Computed values

DFT (PBEsol) gives a substitutional O impurity at the N site (ON) (site 3 of 8) in Ge<sub>2</sub>SiN<sub>4</sub> (Pm) (1/16 substitution) an a of 7.965 Å, a lattice constant b of 3.040 Å, a length of lattice vector c of 7.943 Å, an average nearest-neighbor distance at the 3-coordinate dopant site of 1.895 Å and a relative change in volume per atom of 1.627 %.
r²SCAN+D3(BJ) predicts that InGaTe<sub>2</sub> (P-6m2) has an a of 4.186 Å, a length of lattice vector c of 17.49 Å, a mass density of 5.505 g/cc, an average nearest-neighbour interatomic distance of 2.681 Å and an average bond length from Ga to its 4 closest atoms of 2.633 Å.
r2SCAN meta-GGA predicts that In2Ga2PAs3 (R3m) has an a of 4.129 Å and a length of lattice vector c of 40.55 Å.
DFT (PBEsol) predicts that a substitutional Cd impurity at the In site (CdIn) (next to 3 P and 1 Sb) in In<sub>2</sub>PSb (P3m1) (1/18 substitution) has an a of 4.341 Å, a length of lattice vector c of 7.265 Å, an average nearest-neighbor distance at the 4-coordinate dopant site of 2.657 Å and a relative change in volume per atom of -0.598 %.
PBE+D3(BJ) gives Cl substituting for Se (site 1 of 2) in Mo2SSe2Te (P-3m1) (1 in 12) an a of 3.286 Å, a length of lattice vector c of 25.68 Å, an average nearest-neighbor distance at the 3-coordinate dopant site of 2.482 Å and a relative change in volume per atom of -0.498 %.
PBE+D3(BJ) gives Zn<sub>2</sub>PI (R3m) an a of 4.044 Å, a length of lattice vector c of 21.32 Å, a mass density of 4.762 g/cc, an average nearest-neighbour interatomic distance of 2.403 Å and a mean interlayer spacing ⟨d⟩ of 7.106 Å.
r2SCAN meta-GGA predicts that wurtzite SiGe (P63mc) has an a of 3.902 Å and a length of lattice vector c of 6.452 Å.
DFT (PBEsol) gives HfZr<sub>4</sub>C<sub>2</sub>N<sub>3</sub> (Cm) an a of 5.632 Å, a lattice constant b of 3.248 Å and a length of lattice vector c of 13.36 Å.
DFT (PBE) gives a substitutional Ti impurity at the Sn site (TiSn) (site 2 of 2) in tin dioxide (Cmmm) ((110)-oriented, in-plane biaxial strain of -2.4%, 1 of 8 sites doped) an a of 6.669 Å, a lattice constant b of 6.834 Å, a length of lattice vector c of 3.165 Å, an average nearest-neighbor distance at the 6-coordinate dopant site of 1.985 Å and a relative change in volume per atom of -0.861 %.
DFT (PBEsol) gives CoNi<sub>3</sub>Si<sub>8</sub> (Pmmm) an a of 3.794 Å, a lattice constant b of 5.341 Å and a length of lattice vector c of 7.584 Å.
PBE+D3(BJ) predicts that Hf<sub>3</sub>Ta<sub>2</sub>S<sub>6</sub>Se<sub>4</sub> (P3m1) has an a of 3.537 Å and a length of lattice vector c of 29.44 Å.
DFT (PBEsol) gives GaAlNP (P3m1) an a of 3.513 Å and a length of lattice vector c of 11.61 Å.
DFT (PBEsol) gives CdSnSb<sub>2</sub> (P3m1) an a of 4.605 Å, a length of lattice vector c of 7.494 Å, a mass density of 5.727 g/cc, an average nearest-neighbour interatomic distance of 2.786 Å and a smallest interatomic separation of 2.729 Å.
r2SCAN meta-GGA predicts that Ga<sub>2</sub>PSb (P3m1) has an a of 4.082 Å, a length of lattice vector c of 6.762 Å, a mass density of 4.972 g/cc, an average nearest-neighbour interatomic distance of 2.443 Å and an average bond length from P to its 4 closest atoms of 2.440 Å.
r2SCAN meta-GGA gives Au substituting for Zn in Cu2ZnSiSe4 (I-4) (1 in 4) an a of 5.550 Å, a length of lattice vector c of 11.06 Å, an average nearest-neighbor distance at the 4-coordinate dopant site of 2.554 Å and a relative change in volume per atom of 0.808 %.
DFT (PBEsol) gives zinc-blende aluminum phosphide (F-43m) an a of 5.470 Å, a mass density of 2.351 g/cc, an average nearest-neighbour interatomic distance of 2.369 Å and a smallest interatomic separation of 2.369 Å. Measurements on AlP (F-43m) find a = 5.451 Å (cubic) and a density of 2.4 g/cm³ (cubic, 300 K).
DFT (PBE) gives a substitutional N impurity at the S site (NS) (site 2 of 5) in CdZn<sub>4</sub>S<sub>5</sub> (R3m) (with 6.67% nitrogen) an a of 3.858 Å, a length of lattice vector c of 47.92 Å, an average nearest-neighbor distance at the 4-coordinate dopant site of 1.995 Å and a relative change in volume per atom of -3.417 %.
DFT (PBEsol) gives SnSiO4 (C2221) an a of 7.208 Å, a lattice constant b of 7.238 Å and a length of lattice vector c of 7.476 Å.
DFT-LDA gives a slab cut parallel to the (10-10) plane of Re<sub>3</sub>Co (thickness ≈ 9 Å) an a of 4.278 Å, a lattice constant b of 5.328 Å, an average nearest-neighbour interatomic distance of 2.572 Å and a distance between the outermost atomic planes of 7.440 Å.
DFT (PBE) predicts that perovskite YTiO<sub>3</sub> (Pnma) has an a of 5.708 Å, a lattice constant b of 7.679 Å, a length of lattice vector c of 5.327 Å, a mass density of 5.256 g/cc, an average nearest-neighbour interatomic distance of 2.084 Å and an average bond length from Ti to its 6 closest atoms of 2.048 Å. In experiments on YTiO3 (Pnma), a = 5.692, b = 7.623, c = 5.343 Å (290 K, X-ray diffraction, on the paper's own axes).
DFT (PBEsol) gives a (111) film of PdAu3 (about 9 Å thick) an a of 5.696 Å, an average nearest-neighbour interatomic distance of 2.820 Å and a distance between the outermost atomic planes of 6.988 Å.
DFT (PBE) gives Si<sub>2</sub>CGe (P-4m2) an a of 3.464 Å and a length of lattice vector c of 5.142 Å.
DFT (PBEsol) gives P substituting for S (site 2 of 4) in a sheet of Sn3S4Se2 (1 in 12) an a of 3.709 Å, a lattice constant b of 19.02 Å, a distance between the outermost atomic planes of 3.238 Å, an average nearest-neighbor distance at the 3-coordinate dopant site of 2.610 Å and a ΔA<sub>atom</sub>/A<sub>atom</sub> of -0.821 %.
DFT (PBE) predicts that Ni<sub>3</sub>In<sub>2</sub>Bi<sub>2</sub> (C2/m) has an a of 12.90 Å, a lattice constant b of 4.179 Å, a length of lattice vector c of 5.526 Å, a mass density of 9.693 g/cc, an average nearest-neighbour interatomic distance of 2.649 Å and a lattice parameter β (conventional cell) of 108.6 degrees.